Computed values

Task: estimate the DFT-r2SCAN result for Hf3CuAu2In3 [I-4m2].
Answer: theoretical minimum vertical gap between the valence and conduction bands 0.30 eV

Q: What does DFT-r2SCAN give for Ni₄BP [P2₁/m]?
A: The average volume per atom is 9.7 A^3/atom.

Task: estimate the DFT-r2SCAN result for La₃Pt₃As₂P [P3̄m1].
Answer: total magnetic moment per atom 0.00 μB per atom

Task: estimate the r2SCAN+rVV10 result for Hg5O3BrF [P-1].
Answer: average volume per atom 19.2 A^3/atom

Q: What does DFT-PBE give for Gd2Mn2I [P63/mmc]?
A: The total magnetic moment per atom is 2.80 μB per atom.

Q: What does DFT-HSE06 give for Na₂GeN₂ [I4̄2d]?
A: The average volume per atom is 12.5 A^3/atom.

Q: What does DFT-PBE give for Na₄(N₃)I₃ [P3̄m1]?
A: The formation energy per atom is -0.71 eV/atom.

Task: estimate the r2SCAN+rVV10 result for AgBi(CO₃)₂ [R3̄].
Answer: average volume per atom 12.8 A^3/atom

Experiment gives MnF3 (C2/c) a volume of 12.55 Å³/atom (diffraction).
Q: What does r2SCAN+U give for manganese(III) fluoride [I4/mcm]?
A: The average volume per atom is 13.9 A^3/atom.

Q: What does r2SCAN+rVV10 give for LiRaAs [P6₃/mmc]?
A: The D_calc is 5.88 g cm⁻³, the formation energy ΔEcp relative to the most competing phases is -38 meV atom⁻¹ and the cohesive energy of the solid is 3.20 eV/atom.

Task: estimate the DFT-r2SCAN result for Li₃UO₄ [I4/mmm].
Answer: D_calc 6.42 g cm⁻³, formation energy ΔEcp relative to the most competing phases -41 meV atom⁻¹ and cohesive energy of the solid 5.51 eV/atom

Q: What does DFT-HSE06 give for Nb₂Ir₂GaSb [I4̄2d]?
A: The theoretical band gap Eg is 0.97 eV.

Q: What does DFT-r2SCAN give for GdPd₆Pb [Fm3̄m]?
A: The average volume per atom is 17.1 A^3/atom.

Task: estimate the DFT-r2SCAN result for GdZr₂Ir₃Sb₃ [Imm2].
Answer: total magnetic moment per atom 0.84 μB per atom

Q: What does DFT-r2SCAN give for PdInSn [F4̄3m]?
A: The D_calc is 8.52 g cm⁻³, the formation energy ΔEcp relative to the most competing phases is -17 meV atom⁻¹, the cohesive energy of the solid is 3.69 eV/atom and the total density of states (TDOS) at EF is 0.33 per eV per atom.

Task: estimate the DFT-PBE result for Ti₂InB₂ [P6̄m2].
Answer: D_calc 5.91 g cm⁻³, formation energy ΔEcp relative to the most competing phases -35 meV atom⁻¹, cohesive energy of the solid 5.81 eV/atom and total density of states (TDOS) at EF 0.29 per eV per atom